Formula & Symmetry & System & observed & Theory & Remark & Result \\
\hline
Ni$_2$CuZn & C2/m & - & - & r2SCAN & - & magnetic moment 0.1 Bohr magnetons per atom \\
Ca2CuInS4 & I-42m & - & - & PBEsol & doubtful & reciprocal of the direction-averaged inverse hole effective mass 2.373 m_0 \\
LaPtPb$_3$ & I4mm & - & - & r2SCAN+SOC & - & atomic volume 29 A^3/atom \\
CuAl2AsS2 & I-4m2 & - & - & PET-OMat-S (machine-learned potential) & - & formation energy from the elements -0.7 eV per atom \\
SrNiF$_6$ & R$\bar{3}$ & - & - & PBEsol & doubtful & lattice parameter along the a axis 5.119 Å; cell parameter along the c axis 14.23 Å \\
La$_3$AsS$_2$ & Immm & - & - & r2SCAN & - & crystal density 5.706 g/cm^3; mean distance to the closest neighbouring atom 2.992 Å; lattice parameter along the a axis 4.249 Å; cell length b 5.999 Å; cell parameter along the c axis 12.69 Å; average nearest-neighbor distance at the 6-coordinate La site 2.998 Å \\
chalcopyrite cadmium tin diphosphide & - & shear strain of +1.5% between the [110] and [001] directions & unstrained CdSnP2 (chalcopyrite, I-42d): band gap 1.17 eV (direct, lowest interband transition A) & HSE06 & - & calculated direct band gap 1.143 eV; E$_{strained}$ − E$_{unstrained}$ 0.792 meV atom⁻¹; shearing stress 0.664 GPa \\
MgZnO$_2$ & R$\bar{3}$m & shear strain of +5.4% between the [0001] and [11$\bar{2}$0] directions & - & PET-MAD-S 1.6 (machine-learned potential) & - & E$_{strained}$ − E$_{unstrained}$ 6.560 meV atom⁻¹; shearing stress 4.054 GPa \\
Ba2ZnF6 & P-3m1 & +1.5% uniaxial strain along [0001], other dimensions held & - & r2SCAN & without LO-TO splitting & highest phonon wavenumber at q = 0 (without LO–TO splitting) 446 cm-1 \\
Zn4SeTe3 & Pmm2 & - & - & PET-MAD-S 1.6+D3(BJ) (machine-learned potential) & - & isotropic shear modulus μ (Hill approximation) 25.53 GPa; Young's modulus (Voigt–Reuss–Hill average) 65.82 GPa; Poisson's ratio (Voigt–Reuss–Hill average) 0.289; longitudinal sound speed in the polycrystalline material 3.895 km s⁻¹; polycrystalline shear wave velocity 2.122 km s⁻¹; Debye characteristic temperature from elastic data 236.4 K \\
Ti$_6$Ga$_2$C & P4/mmm & uniaxial [001] strain of -1% & - & LDA & - & average DOS within approximately ±0.2 eV of the Fermi level 1.048 states/eV per atom; E$_{strained}$ − E$_{unstrained}$ 0.764 meV atom⁻¹; σ (uniaxial, tension positive) -1.457 GPa \\
TiSnPtS$_6$ & R3 & 6 GPa & - & r2SCAN+D3(BJ) & - & calculated VBM–CBM gap 0.2 eV \\
face-centered cubic gold & - & +1.5% (111) biaxial strain & - & r2SCAN & doubtful: the k-mesh, or the interpolation on it, may be too coarse & out-of-plane strain normal to (111) -2.237 % \\
Ag$_2$ZnSiSSe$_3$ & Cm & -2.4% (100) biaxial strain & - & r2SCAN & - & E$_{strained}$ − E$_{unstrained}$ 7.694 meV atom⁻¹; mean in-plane normal stress in the tension-positive convention -2.151 GPa \\
CdSn & Pm$\bar{3}$m & - & - & r2SCAN & doubtful & mean Fermi velocity ⟨v$_F$⟩ 12.86 10⁵ m/s \\
double perovskite Ba$_2$ScSbO$_6$ & - & at the lattice parameters of Ba$_2$GaSbO$_6$ & unstrained Ba2ScSbO6 (Fm-3m): band gap 4.2 eV (powder, diffuse reflectance) & HISS+SOC & - & calculated direct band gap 7.440 eV \\